DFT results

formula  symmetry  system  experiment  functional  remark  result
Bi₂AuRhTh₂  P-4m2  -  -  r²SCAN+D4  -  formation enthalpy -0.7 eV/atom
MnRhO3  Pna21  -  -  r²SCAN+U  -  mass per unit volume 6.79 g/cm3; E_hull (compound itself excluded from the hull) 29 meV/atom
Ni₂Mn₃Si  Fd-3m  -  -  DFT-r2SCAN  the magnetic order is undecided  largest atom-resolved magnetic moment 3.75 Bohr magnetons; spontaneous magnetization 0.65 T; abs(P(E_F)) 15 %; energy gain of the FM state over the most stable alternative spin configuration -1 meV per magnetic atom
vanadium monoxide  Cmc2₁  -  VO (Fm-3m): volume = 8.74 Å³/atom (diffraction)  r²SCAN+U+rVV10  -  V/N 10 Å3/atom
Al₃Cd₅B₄  P-6m2  -  -  DFT-r2SCAN  -  V/N 15 Å3/atom
NbLa₃S₆  R-3c  -  -  r²SCAN+rVV10  -  magnetic moment per atom 0.0 μ_B/atom
barium copper sulfur fluoride  Cmcm  -  -  DD-r²SCANH with spin-orbit coupling  -  smallest vertical gap relative to the band gap E_g, both from DD-r2SCANH 0.00 eV
LiCo2Se2  I4/mmm  -  -  DFT-r2SCAN  -  formation enthalpy -0.4 eV/atom
hexagonal rubidium hexafluorogermanate  P6₃mc  -  -  DFT-HSE06  -  theoretical band gap E_g 8.7 eV
magnesium sesquicarbide  Fdd2  -  -  r²SCAN+rVV10  -  theoretical smallest direct gap 2.43 eV
Hg2CuTi-type CoMn₂Ge  -  -  saturation moment per atom = 0.7475 μB (polycrystal, 5 K, SQUID)  DFT-PBE  -  largest atom-resolved magnetic moment 2.72 Bohr magnetons; spontaneous magnetization 0.74 T; abs(P(E_F)) 100 %; energy gain of the FM state over the most stable alternative spin configuration 16 meV per magnetic atom
Lu3Hf4Nb3O20  P-1  -  -  r²SCANh  -  theoretical band gap E_g 5.0 eV
NiLuSi  P-62m  -  -  DFT-r2SCAN  -  magnetic moment per atom 0.0 μ_B/atom
cesium hexafluoroantimonate  Cmcm  -  -  DFT-PBE  -  formation enthalpy -2.5 eV/atom
Na₂PS₃  C2/m  -  -  DFT-r2SCAN  -  V/N 23 Å3/atom
ThAgGeSb  P4/nmm  -  -  DFT-r2SCAN  -  mass per unit volume 9.11 g/cm3; E_hull (compound itself excluded from the hull) 39 meV/atom; cohesion energy 4.37 eV/atom; total DOS at the Fermi energy 0.11 per eV per atom
NiFeSb₂  Pmma  -  -  DFT-r2SCAN  -  largest atom-resolved magnetic moment 2.41 Bohr magnetons; spontaneous magnetization 0.00 T; abs(P(E_F)) 0.0 %; energy gain of the FM state over the most stable alternative spin configuration -79 meV per magnetic atom
WO3  I222  -  -  r²SCAN+rVV10  -  G 48 GPa; Young's modulus 110 GPa
VCaSrO₄  P4/nmm  -  -  r²SCAN+U  -  largest atom-resolved magnetic moment 0.75 Bohr magnetons; spontaneous magnetization 0.00 T; energy gain of the FM state over the most stable alternative spin configuration -70.7 meV per magnetic atom
IrLaO₃  Cmcm  -  -  DFT-r2SCAN  -  magnetic moment per atom 0.0 μ_B/atom
calcium  Im-3m  -  density = 1.483 g/cm³ (bcc, 773 K, X-ray); Ca (Fm-3m): cohesive energy = 42 kcal/mol (0 K, sublimation energy)  DFT-PBE  -  mass per unit volume 1.58 g/cm3; cohesion energy 1.89 eV/atom; total DOS at the Fermi energy 1.76 per eV per atom
calcium antimonide  I-4  ISPIN = 1  Ca3Sb2 (hexagonal, P-3m1): formation enthalpy = -728 kJ/mol (298 K)  r²SCAN+rVV10  -  formation enthalpy -1.1 eV/atom
GaPd₂La  Cmcm  -  -  DFT-PBE  -  bulk elastic modulus 90 GPa
Na₂TeCl₆  R-3  -  -  DFT-HSE06  -  theoretical band gap E_g 3.9 eV